DFT results

The (0 0 1) surface plane of FeNiSi₂ (P2₁, monoclinic) (4.5 Å thick layer) was studied in DFT-PBE (remark: doubtful: the gap is so narrow that the bands may be crossed or inverted), where its calculated minimum direct band gap equals 0.266 eV.
Within revPBE, HfMoN₂ (P-6m2, hexagonal) is found to have an average DOS within approximately ±0.2 eV of the Fermi level of 0.269 states/eV per atom and an avg. Fermi velocity v_F of 2.430 10⁵ m/s.
The (1 1 0) surface plane of IrCuAl₂ (Cmme, orthorhombic) (10.8 Å thick layer) was studied in DFT-r2SCAN, where its calculated band gap E_g equals 0.00 eV.
Within DFT (LDA), W₃MoS₈ (Imm2, orthorhombic) (remark: doubtful: it includes the strain energy of another functional's geometry) is found to have a formation energy from the elements of -1.13 eV/atom.
The (1 0 1) surface plane of Co₂B (I4/mcm, tetragonal) (6.5 Å thick layer) was studied in DFT-PBE, where its vacuum work function equals 4.66 eV.
The (1 1 0) surface plane of fcc Ca (Fm-3m, cubic) (13.5 Å thick layer) was studied in DFT-PBEsol, where its specific surface energy equals 0.59 J m-2.
Within DFT-r2SCAN, the (1 1 0) surface plane of chalcopyrite CuInTe₂ (4.5 Å thick layer) is found to have a conduction band minimum below the vacuum level of 3.83 eV.
Within DFT (LDA), the (11-20) surface of BaCO3 (R3m) (10.8 Å film) is found to have an E_vac − E_VBM of 5.45 eV.
The (010) surface of Cu2PdSn (P21/m) (4.4 Å film) was studied in DFT-PBEsol, where its average DOS within approximately ±0.2 eV of the Fermi level equals 0.526 states/eV per atom.
Within PET-OMAD-S (machine-learned potential), Ga substituting for Al (site 2 of 4) in TiTaAl4 (Amm2) (1 in 24) is found to have a substitutional energy of -0.06 eV.
Within r²SCAN+rVV10, Cl_{Br} in SrHBr (P4/nmm, tetragonal) (1/16 substitution) is found to have a substitutional energy of -0.36 eV.
Measurements on bulk PbF2 (Fm-3m) find a band gap of 5.84 eV (298 K, reflectance). Within HSE06@PBE, the (0 0 1) surface plane of α-PbF₂ (Pnma, orthorhombic) (7.8 Å thick layer) is found to have a calculated band gap E_g of 5.70 eV.